{"compound": "CdI2-type zirconium(IV) selenide", "method": "HSEsol", "calculated band gap [eV]": 0.9, "experimental value": "band gap = 1.2 eV (1T)"}
{"compound": "hexagonal Bi3(TeO6)(BO3)", "space_group": "P63, #173", "method": "optB86b-vdW", "energy of formation [eV/atom]": -1.6}
{"compound": "α-ditantalum carbide", "space_group": "P-3m1, #164", "method": "PBE", "volume [Å³/atom]": 14, "experimental value": "volume = 13.77 Å³/atom (293 K, diffraction)"}
{"compound": "orthorhombic TlTaS3", "space_group": "Pnma, #62", "system": "on the r2SCAN structure", "method": "QSGW", "calculated band gap [eV]": 1.5, "experimental value": "band gap = 0.78 eV (chain structure of edge-sharing double octahedra, powder, optical measurement)"}
{"compound": "α-Sm", "space_group": "R-3m", "method": "LDA", "lattice constant a [Å]": 3.521, "lattice constant c [Å]": 25.386, "experimental value": "a = 3.628, c = 26.231 Å (Sm type, 298 K)"}
{"compound": "cubic trimanganese silicide", "space_group": "Fm-3m, #225", "method": "HSE06+D3", "volume [Å³/atom]": 14, "experimental value": "volume = 11.67 Å³/atom (diffraction)"}
{"compound": "Ni31Si12", "space_group": "P321", "method": "r²SCAN0", "volume [Å³/atom]": 11, "experimental value": "volume = 11.01 Å³/atom (diffraction)"}
{"compound": "Fe3Al2Si4", "space_group": "Cmcm", "method": "HSE06", "lattice constant a [Å]": 3.588, "lattice constant b [Å]": 12.097, "lattice constant c [Å]": 9.953, "experimental value": "a = 3.669, b = 12.385, c = 10.147 Å (293 K, diffraction, on the paper's own axes)"}